r2SCAN+rVV10 run on Al₂InAs₃ [P3m1, No. 156] (remark: doubtful) finished: density of states within about 0.2 eV of the Fermi level = 0.346 states/eV per atom
PBE run on LaCoO3 [Imma], spins ferromagnetic finished: energy of formation = -2.20 eV/atom; vs expt.: LaCoO3 (R-3c): formation enthalpy -1232 kJ/mol, or -2.554 eV/atom (powder, 298.15 K, acid solution calorimetry)
r2SCAN run on VZrC₂ [C2/m, No. 12], -1.6% uniaxial deformation along [100] finished: volume = 10.9 Å³/atom
SevenNet-0 (machine-learned potential) run on CdMnSSe [R3m], +2% biaxial strain in the (0001) plane, other dimensions held finished: energy relative to the unstrained cell = 8.465 meV/atom, mean in-plane stress, positive in tension = 3.191 GPa
PBEsol run on VTa₃O₁₀ [Pm, No. 6], (001) biaxial strain, ε = -0.8% finished: hole mass (harmonic mean over directions) = 2.263 m_e
PBEsol run on ZnAgLuP₂ [P3m1, No. 156], -1% uniaxial deformation along [0001] finished: volume = 18.0 Å³/atom
HSE06 run on Sn3MgO4, sheet, +0.75% biaxial strain in its plane (remark: doubtful) finished: electron affinity = 1.80 eV
PBE+U run on BaSr3Ni4F16 [Cm] finished: volume = 14.3 Å³/atom
PBE run on ReWO₆ [P4/mmm, No. 123], +3% biaxial (110) strain at constant perpendicular cell length finished: mean distance to the nearest neighbour = 1.936 Å, shortest distance from W to its first shell of neighbours = 1.936 Å, longest distance from W to its first shell of neighbours = 1.991 Å
LDA run on A15 AuTa₃, (001) biaxial strain, ε = -0.75% finished: volume = 16.7 Å³/atom; vs expt.: unstrained AuTa3 (Pm-3n): volume 17.78 Å³/atom (diffraction)
SevenNet-l3i5 (machine-learned potential) run on Co₃LaB₄O₁₂ [R32, No. 155] finished: volume = 10.3 Å³/atom
PBE+D3(BJ) run on P [Cmce], at 1 GPa finished: volume = 17.0 Å³/atom; vs expt.: P (Cmce) at ambient pressure: volume 19.03 Å³/atom (293 K, diffraction)